DFT results

| formula | space group | case | theory | atomic volume [Å^3/atom] | measured |
|---|---|---|---|---|---|
| Ir$_{4}$GeSi$_{3}$ | R3, no. 146 | - | vdW-DF-C09 | 14 | - |
| dyscrasite (Ag$_{3}$Sb) | Pmm2, no. 25 | -1% uniaxial strain parallel to [001] | optB88-vdW | 21 | unstrained Ag3Sb (Pmm2): volume = 18.69 Å³/atom (diffraction) |
| Ge$_{2}$As$_{2}$Te$_{5}$ | P$\bar{3}$m1, no. 164 | - | LDA | 26 | - |
| TaNbCSi | R3m, no. 160 | - | PET-OMat-S (machine-learned potential) | 14 | - |
| δ-titanium(III) nitride | - | - | GFN1-xTB (tight binding) | 9 | volume = 9.51 Å³/atom (diffraction) |
| Ti$_{3}$Co$_{3}$GeSi$_{2}$ | P$\bar{6}$2m, no. 189 | -1.6% (0001) biaxial strain | MACE-MPA-0 (machine-learned potential) | 13 | - |
| MgZn | R$\bar{3}$m, no. 166 | at 5 GPa | MACE-MPA-0 (machine-learned potential) | 17 | - |
| CrIr$_{3}$ | Pm$\bar{3}$m, no. 221 | - | MACE-MPA-0 (machine-learned potential) | 14 | - |
| AgTl2CoF6 | C2/m | - | PBE+U | 16 | - |
| RhCo | P$\bar{6}$m2, no. 187 | +1% (0001) biaxial strain | PBEsol | 12 | - |
| hafnium titanate (HfTiO$_{4}$) | Pmmm, no. 47 | +1.5% uniaxial strain parallel to [010] | r2SCAN | 12 | - |
| HfZrTaN$_{3}$ | P3m1, no. 156 | at 10 GPa | PET-MAD-S 1.6 (machine-learned potential) | 11 | - |
| Ag$_{5}$CuSn$_{2}$ | Pmm2, no. 25 | +1.5% uniaxial strain parallel to [100] | SevenNet-l3i5 (machine-learned potential) | 19 | - |
| BaSrTiPbO$_{6}$ | Pmm2, no. 25 | - | r2SCAN | 14 | - |
| niobia (Nb$_{2}$O$_{5}$) | Pmmn, no. 59 | +1% uniaxial strain parallel to [001] | PBEsol | 14 | unstrained Nb2O5 (C2/c): volume = 11.91 Å³/atom (diffraction) |
| Ge$_{3}$SSe$_{2}$ | Immm, no. 71 | - | PET-OMat-S (machine-learned potential) | 22 | - |
| rutile titanium(IV) oxide | P4$_{2}$/mnm, no. 136 | -0.75% (001) biaxial strain | PBEsol | 10 | unstrained TiO2 (P42/mnm): volume = 10.39 Å³/atom (300 K, diffraction) |
| Ta$_{2}$MoC$_{3}$ | P$\bar{3}$m1, no. 164 | - | PET-OMat-S (machine-learned potential) | 11 | - |
| Sn5Cd3O8 | Cm | -1.2% biaxial strain in the (001) plane | rVV10 | 18 | - |
| EuPd$_{2}$Ge$_{2}$ | P4/nmm, no. 129 | - | CHGNet 0.3.0 (machine-learned potential) | 20 | - |
| HgZnGaSb$_{2}$ | P2/m, no. 10 | - | PBE+D3(BJ) | 25 | - |
| YGaN2 | P-4m2 | +1.5% uniaxial strain along [001] | PET-OMAD-S (machine-learned potential) | 14 | - |
| zinc monoxide (ZnO) | F$\bar{4}$3m, no. 216 | - | LDA | 12 | ZnO (P63mc): volume = 11.90 Å³/atom (298 K, diffraction) |
| YScSn | I4/mmm | - | PET-OMat-S (machine-learned potential) | 27 | - |
| BaHfO$_{2}$S | P4/mmm, no. 123 | at 3 GPa | PBE | 18 | - |
| rock-salt gadolinium(III) nitride | - | at 8 GPa | SevenNet-l3i5 (machine-learned potential) | 15 | GdN (Fm-3m) at ambient pressure: volume = 15.62 Å³/atom (diffraction) |
| epsilon-dititanium nitride | P4$_{2}$/mnm, no. 136 | -2.4% (001) biaxial strain | PBE | 12 | unstrained Ti2N (P42/mnm): volume = 12.37 Å³/atom (diffraction) |
| half-Heusler MgCuBi | - | +2.25% (110) biaxial strain | PBEsol | 22 | - |
| SrCaTi$_{2}$O$_{6}$ | Cmmm, no. 65 | - | MACE-MPA-0+D3(BJ) (machine-learned potential) | 12 | - |
| TiMo7 | C2/m | - | r2SCAN | 16 | - |
| zirconium(IV) silicate (ZrSiO$_{4}$) | I4$_{1}$/amd, no. 141 | +0.75% uniaxial strain parallel to [001] | rigid-ion Morse (force field) | 11 | unstrained ZrSiO4 (I41/amd): volume = 10.94 Å³/atom (diffraction) |
| Mg$_{2}$PI | P3m1, no. 156 | - | RPBE+D3 | 25 | - |